{"formula": "perovskite-type YRh3B", "sg": "Pm-3m", "xc": "LDA", "atomic volume [A^3/atom]": 14, "lab value": "volume = 14.44 Å³/atom (diffraction)"}
{"formula": "Ga3Pt", "sg": "Pm-3n", "xc": "r²SCAN", "atomic volume [A^3/atom]": 16}
{"formula": "VMoC", "sg": "I-4m2", "xc": "r²SCAN", "atomic volume [A^3/atom]": 12}
{"formula": "vacancy-ordered double perovskite Cs2SnCl6", "sg": "Fm-3m", "case": "+1% biaxial strain in the (001) plane", "xc": "r²SCAN", "atomic volume [A^3/atom]": 32, "lab value": "unstrained Cs2SnCl6 (Fm-3m): volume = 30.77 Å³/atom (diffraction)"}
{"formula": "tetragonal InBN2", "sg": "P-4m2", "xc": "SevenNet-0 (machine-learned potential)", "atomic volume [A^3/atom]": 10}
{"formula": "rock-salt ZrC", "sg": "Fm-3m", "case": "at 6 GPa", "xc": "GGA-PBE", "atomic volume [A^3/atom]": 13, "lab value": "ZrC (Fm-3m) at ambient pressure: volume = 12.98 Å³/atom (298 K, diffraction)"}
{"formula": "3C-silicon carbide", "case": "P = 15 GPa", "xc": "PET-MAD-S 1.6 (machine-learned potential)", "atomic volume [A^3/atom]": 10, "lab value": "SiC (F-43m) at ambient pressure: volume = 10.35 Å³/atom (diffraction)"}
{"formula": "orthorhombic Mg5Al3", "sg": "Amm2", "xc": "EAM (force field)", "atomic volume [A^3/atom]": 20}
{"formula": "trigonal Ag3Sb", "sg": "P-3m1", "xc": "optB86b-vdW", "atomic volume [A^3/atom]": 20, "lab value": "Ag3Sb (Pmm2): volume = 18.69 Å³/atom (diffraction)"}
{"formula": "cubic ZrPtGe", "sg": "F-43m", "xc": "GGA-PBEsol", "atomic volume [A^3/atom]": 19, "lab value": "ZrPtGe (Pnma): volume = 16.91 Å³/atom (295 K, diffraction)"}
{"formula": "clausthalite (lead selenide)", "xc": "LDA", "atomic volume [A^3/atom]": 27, "lab value": "volume = 28.45 Å³/atom (120 K, diffraction)"}
{"formula": "TiNbCN", "sg": "Pmm2", "xc": "r²SCAN", "atomic volume [A^3/atom]": 11}